First-principles data

Ga4GeSb2Se (I-42m) | r2SCAN+rVV10 | electric field gradient V_zz at Se: -3.12 ×10²¹ V/m² | (V_xx − V_yy)/V_zz at the Se site: 0.00
Sr3Ni4Ir2 (C2/m) | r²SCAN | stiffness matrix element C44: 48.2 GPa | stiffness matrix element C55: 21.4 GPa | stiffness matrix element C66: 22.5 GPa | stiffness matrix element C15: -16.9 GPa | stiffness matrix element C25: 10.2 GPa | stiffness matrix element C35: 4.3 GPa
La2CuAg3 (Fmmm) | r²SCAN | R at λ = 450 nm: 46 % | R at λ = 550 nm: 57 % | R at λ = 633 nm: 69 % | R at λ = 650 nm: 72 %
HfMoCu (P4/nmm) | r²SCAN | average interband contribution to Im(ε) in the 800–2500 nm range: 23
Y8SiP3Se4 (R-3m) | r²SCAN | bulk resistivity times mean free path along the axis where the product is largest: 25.5 ×10⁻¹⁶ Ω m²
Cs2InSb (Amm2) | r2SCAN+rVV10 | electric field gradient V_zz at In: 29.1 ×10²¹ V/m² | (V_xx − V_yy)/V_zz at the In site: 0.31 | In quadrupolar coupling constant C_Q (absolute value): 543 MHz | highest NQR transition frequency for In: 89.8 MHz | electric field gradient V_zz at Sb: 5.60 ×10²¹ V/m² | (V_xx − V_yy)/V_zz at the Sb site: 0.62
manganese(II) thiocyanate (Mn(SCN)2) (C2/m) | HSE | calculated VBM–CBM gap: 3.7 eV; vs experiment: band gap = 4.2 eV (powder, diffuse reflectance)
In2GaVO6 (R3) | HSE | calculated VBM–CBM gap: 2.3 eV
Pd3Pt4Cu (C2/m) | r²SCAN | real permittivity ε′ at 633 nm: -21 | ε_2 at 633 nm: 21
SrNiRhAs2 (I-4m2) | r²SCAN | number of electrons in occupied 4p states per As atom: 3.9 | occupied As 4p band center relative to the Fermi level: -4.06 eV
Y2CrRuO7 (Imma) | r2SCAN+U | N(E_F): 0.16 per eV per atom
C25H27N3O4 (P1) | r2SCAN+rVV10 | stiffness matrix element C24: -2.4 GPa | stiffness matrix element C25: 0.8 GPa | stiffness matrix element C26: 1.2 GPa | stiffness matrix element C34: -0.3 GPa | stiffness matrix element C35: 2.9 GPa | stiffness matrix element C36: 1.3 GPa
MgPd2Te (P4/mmm) | r²SCAN | hyperbolic bandwidth: 0.00 eV | average interband contribution to Im(ε) in the 800–2500 nm range: 13
La3P2S (Immm) | r2SCAN+rVV10 | imaginary part of the dielectric constant due to interband transitions at 0.5 eV: 1.2 | imaginary part of the dielectric constant due to interband transitions at 0.75 eV: 0.35 | imaginary part of the dielectric constant due to interband transitions at 1 eV: 0.17 | imaginary part of the dielectric constant due to interband transitions at 1.25 eV: 0.12 | imaginary part of the dielectric constant due to interband transitions at 1.5 eV: 0.10 | imaginary part of the dielectric constant due to interband transitions at 2 eV: 3.6
Ta4NiGe (P4/mcc) | r²SCAN | cell volume per atom: 16 Å³ per atom
potassium hexafluoroosmate(V) (KOsF6) (R-3) | r2SCAN shifted to the HSE06 gap | ordinary refractive index at 589 nm: 1.61 | refractive index along the c axis at 589 nm: 1.63